First-principles data

## Rh3Sn4 in R-3m, no. 166
optB88-vdW results
atomic volume: 19.9 Å3/atom

## Ti2ZnGa3 in Cmmm, no. 65, -1% strain applied along the [100] axis
MACE-MPA-0 (machine-learned potential) results
atomic volume: 15.4 Å3/atom

## AgHgInTe3 in Cm, no. 8, ordering with Cm symmetry, 57% of pairs unlike
PET-OMat-S (machine-learned potential) results
atomic volume: 35.9 Å3/atom

## InBi in P4/nmm, no. 129, +2% strain applied along the [110] axis
DFT (r2SCAN) results
atomic volume: 31.5 Å3/atom
measured: unstrained InBi (P4/nmm): volume 29.88 Å³/atom (diffraction)

## Mn2Fe2PtNi3 in C2/m, no. 12
DFT (PBEsol) results
atomic volume: 11.6 Å3/atom

## C2H6Hg2O6S2 in C2/c
MACE-MPA-0+D3(BJ) (machine-learned potential) results
atomic volume: 13.1 Å3/atom

## C29H23OP in Cc, no. 9, under 0.5 GPa pressure
DFT-LDA results
atomic volume: 9.1 Å3/atom
measured: C29H23OP (Cc) at ambient pressure: volume 10.57 Å³/atom (273 K, diffraction)

## MnBr2Cl in Ama2, no. 40
rVV10 results
atomic volume: 26.1 Å3/atom

## CS2 in Pnma, no. 62
rVV10 results
atomic volume: 24.8 Å3/atom

## Ba3OS2 in P-3m1, no. 164, ordering with P3m1 symmetry, 17% of pairs unlike
hybrid DFT (HSE06) results
atomic volume: 28.5 Å3/atom

## LuGeTeO6 in P312, no. 149
DFT (r2SCAN) results
atomic volume: 12.2 Å3/atom

## C7H8Cl2O4 in C2, no. 5, under 8 GPa pressure
MACE-MPA-0+D3(BJ) (machine-learned potential) results
atomic volume: 9.2 Å3/atom
measured: C7H8Cl2O4 (C2) at ambient pressure: volume 11.42 Å³/atom (100 K, diffraction)

## ZnFe2Se4 in C2/m, no. 12
DFT (PBEsol) results
atomic volume: 17.1 Å3/atom

## Cu3Mo13 in Amm2, no. 38
r2SCAN+SOC results
atomic volume: 15.0 Å3/atom

## ScInGaAlSe6 in R3
DFT (r2SCAN) results
atomic volume: 24.4 Å3/atom

## TiSb3P in Pm, no. 6, +3% strain applied along the [010] axis
DFT (r2SCAN) results
atomic volume: 24.2 Å3/atom